Calculated properties

crystal	space group	case	theory	remark	ionization energy [eV]	expt.
defect stannite ZnGa₂S₄	-	(101) facet, 14.0 Å film	HSE06@PBE	-	7.1	-
Si	C2/m, monoclinic	(110) facet, 6.5 Å film, hydrogen-capped	DFT-LDA	-	5.2	-
monoclinic ZrO₂	-	(010) facet, 5.2 Å film	HSE06@PBE	-	5.1	-
InGaSSe	R3m, rhombohedral	2D sheet, 1 layer	PBE+D3(BJ)	doubtful	6.4	-
Janus PtSSe	P3m1	sheet, 2 layers	GGA-PBE	doubtful	5.5	-
ThCr2Si2-type BaZn₂P₂	-	(101) facet, 11.4 Å film	optB88-vdW	-	4.8	BaZn2P2 (I4/mmm): ionisation energy 4.9 eV (powder, photoelectron yield spectroscopy)
2H-WS₂	P6₃/mmc, hexagonal	2D sheet, 2 layers	r2SCAN+rVV10	-	5.5	WS2 (R3m): ionisation energy 5.74 eV (film, 1 layer)
HfZrSn₂S₈	Pm, monoclinic	2D sheet, 1 layer	r2SCAN+D3(BJ)-ATM	-	6.9	-